{"formula": "Au4Cu", "sg": "I4/mmm", "case": "Pd substituting for Au (next to 8 Au and 4 Cu), 1 in 20", "xc": "DFT (r2SCAN)", "lattice constant a [Å]": 2.876, "lattice constant c [Å]": 19.59, "mean distance from the doped site to its 12 nearest neighbours [Å]": 2.805, "change in volume per atom [%]": -0.809}
{"formula": "La₂Ni₂In", "sg": "P4/mbm, no. 127", "xc": "DFT (r2SCAN)", "lattice constant a [Å]": 7.627, "lattice constant c [Å]": 3.868, "density [g/cm³]": 7.529, "mean distance to the nearest neighbour [Å]": 2.799, "shortest distance between two atoms [Å]": 2.535, "experimental value": "a = 7.645, c = 3.891 Å (tetragonal Mo2FeB2 type, single crystal, powder XRD)"}
{"formula": "Mg3CdSn2O8", "sg": "Imm2", "xc": "DFT (r2SCAN)", "lattice constant a [Å]": 6.141, "lattice constant b [Å]": 6.311, "lattice constant c [Å]": 8.770}
{"formula": "La₄AuBr₅", "sg": "C2/m, no. 12", "case": "I atom occupying a Br lattice site (site 2 of 3), substituted fraction x = 1/15", "xc": "DFT (r2SCAN)", "lattice constant a [Å]": 19.14, "lattice constant b [Å]": 4.266, "lattice constant c [Å]": 8.945, "mean distance from the doped site to its 3 nearest neighbours [Å]": 3.282, "change in volume per atom [%]": 1.052}
{"formula": "chalcopyrite AgInSe₂", "sg": "I-42d, no. 122", "xc": "DFT (r2SCAN)", "lattice constant a [Å]": 6.148, "lattice constant c [Å]": 11.88, "density [g/cm³]": 5.630, "mean distance to the nearest neighbour [Å]": 2.621, "shortest distance between two atoms [Å]": 2.610, "experimental value": "a = 6.09 Å (chalcopyrite, 300 K), density = 5.81 g/cm³ (chalcopyrite, X-ray)"}
{"formula": "double perovskite Sr₂YSbO₆", "case": "S atom occupying an O lattice site (site 3 of 3), substituted fraction x = 1/24", "xc": "hybrid DFT (HSE06)", "lattice constant a [Å]": 5.865, "lattice constant b [Å]": 5.958, "lattice constant c [Å]": 10.11, "mean distance from the doped site to its 2 nearest neighbours [Å]": 2.435, "change in volume per atom [%]": 2.842}
{"formula": "tetragonal perovskite BaTiO₃", "case": "Sc atom occupying a Ti lattice site, substituted fraction x = 1/8", "xc": "DFT (r2SCAN)", "lattice constant a [Å]": 4.000, "lattice constant c [Å]": 4.106, "mean distance from the doped site to its 6 nearest neighbours [Å]": 2.113, "change in volume per atom [%]": 1.250}
{"formula": "8H-SiC", "case": "Pb atom occupying a Si lattice site (site 2 of 4), dopant: Pb, 3.12%", "xc": "hybrid DFT (HSE06)", "lattice constant a [Å]": 3.091, "lattice constant c [Å]": 20.22, "mean distance from the doped site to its 4 nearest neighbours [Å]": 2.116, "change in volume per atom [%]": 1.898}
{"formula": "ScSi₂TaO₈", "sg": "I-4, no. 82", "case": "Zr atom occupying a Sc lattice site, substituted fraction x = 1/4", "xc": "DFT (r2SCAN)", "lattice constant a [Å]": 4.680, "lattice constant c [Å]": 10.33, "mean distance from the doped site to its 8 nearest neighbours [Å]": 2.189, "change in volume per atom [%]": 0.563}
{"formula": "ordered W₀.₇₅Mo₀.₂₅S₀.₇₅Se₁.₂₅", "sg": "P3m1, no. 156", "case": "Cl atom occupying a Se lattice site (site 1 of 5), substituted fraction x = 1/15", "xc": "rev-vdW-DF2", "lattice constant a [Å]": 3.244, "lattice constant c [Å]": 25.57, "mean distance from the doped site to its 3 nearest neighbours [Å]": 2.509, "change in volume per atom [%]": -0.676}
{"formula": "Ba₂Pt₄Ga₃Sb", "sg": "C222, no. 21", "case": "Ag atom occupying a Pt lattice site (site 1 of 3), substituted fraction x = 1/12", "xc": "DFT (r2SCAN)", "lattice constant a [Å]": 6.512, "lattice constant b [Å]": 6.602, "lattice constant c [Å]": 10.20, "mean distance from the doped site to its 4 nearest neighbours [Å]": 2.701, "change in volume per atom [%]": 0.852}
{"formula": "alpha-Cu₃V₂O₈", "case": "W atom occupying a vanadium lattice site, substituted fraction x = 1/4", "xc": "DFT (r2SCAN)", "lattice constant a [Å]": 5.207, "lattice constant b [Å]": 5.380, "lattice constant c [Å]": 6.561, "mean distance from the doped site to its 4 nearest neighbours [Å]": 1.792, "change in volume per atom [%]": 2.700}
{"formula": "ScCu2O4", "sg": "C2/c", "case": "Lu substituting for Sc, 1 in 4", "xc": "DFT (r2SCAN)", "lattice constant a [Å]": 7.584, "lattice constant b [Å]": 9.395, "lattice constant c [Å]": 5.429, "mean distance from the doped site to its 8 nearest neighbours [Å]": 2.319, "change in volume per atom [%]": 1.775}
{"formula": "Ag₃TaSSe₃", "sg": "R3m, no. 160", "xc": "DFT (r2SCAN)", "lattice constant a [Å]": 8.642, "lattice constant c [Å]": 10.99}
{"formula": "La₂YScO₆", "sg": "Pm, no. 6", "xc": "DFT-PBEsol", "lattice constant a [Å]": 5.947, "lattice constant b [Å]": 3.898, "lattice constant c [Å]": 6.238}
{"formula": "Sc3ZrGa12", "sg": "P4/mmm", "xc": "DFT (r2SCAN)", "lattice constant a [Å]": 4.077, "lattice constant c [Å]": 16.32}
{"formula": "Pd₁₂AuIn₃", "sg": "P4/mmm, no. 123", "case": "Pb atom occupying an In lattice site (site 2 of 2), substituted fraction x = 1/6", "xc": "DFT (r2SCAN)", "lattice constant a [Å]": 4.028, "lattice constant c [Å]": 15.74, "mean distance from the doped site to its 12 nearest neighbours [Å]": 2.846, "change in volume per atom [%]": 0.714}
{"formula": "V10Mn", "sg": "C2/m", "xc": "DFT (r2SCAN)", "lattice constant a [Å]": 13.92, "lattice constant b [Å]": 4.160, "lattice constant c [Å]": 4.911, "density [g/cm³]": 6.590, "mean distance to the nearest neighbour [Å]": 2.518, "β of the conventional cell [°]": 90.15}
{"formula": "Hf₃ZrN₃", "sg": "R3m, no. 160", "case": "C atom occupying a N lattice site (site 3 of 3), substituted fraction x = 1/12", "xc": "DFT (r2SCAN)", "lattice constant a [Å]": 3.212, "lattice constant c [Å]": 31.67, "mean distance from the doped site to its 6 nearest neighbours [Å]": 2.291, "change in volume per atom [%]": 0.552}
{"formula": "FeCo₂Ga", "sg": "Fm-3m, no. 225", "case": "Re atom occupying a Ga lattice site, substituted fraction x = 1/8", "xc": "DFT (r2SCAN)", "lattice constant a [Å]": 5.700, "mean distance from the doped site to its 8 nearest neighbours [Å]": 2.446, "change in volume per atom [%]": 1.511}
{"formula": "Fr₂CrSe₂", "sg": "Ibam, no. 72", "case": "Bi atom occupying a Cr lattice site, substituted fraction x = 1/6", "xc": "DFT-PBEsol", "lattice constant a [Å]": 7.620, "lattice constant b [Å]": 14.57, "lattice constant c [Å]": 6.728, "mean distance from the doped site to its 4 nearest neighbours [Å]": 2.819, "change in volume per atom [%]": 2.745}
{"formula": "FePtCu", "sg": "Imm2, no. 44", "xc": "DFT (r2SCAN)", "lattice constant a [Å]": 2.710, "lattice constant b [Å]": 3.671, "lattice constant c [Å]": 7.918, "density [g/cm³]": 13.26, "mean distance to the nearest neighbour [Å]": 2.626, "shortest distance between two atoms [Å]": 2.625}
{"formula": "Ta₂N", "sg": "P-31m, no. 162", "case": "Li atom occupying a Ta lattice site, substituted fraction x = 1/18", "xc": "DFT (r2SCAN)", "lattice constant a [Å]": 5.273, "lattice constant c [Å]": 4.912, "mean distance from the doped site to its 3 nearest neighbours [Å]": 2.154, "change in volume per atom [%]": -0.712}
{"formula": "SrMgSc₂Au₄", "sg": "R-3m, no. 166", "xc": "DFT (r2SCAN)", "lattice constant a [Å]": 4.697, "lattice constant c [Å]": 27.50}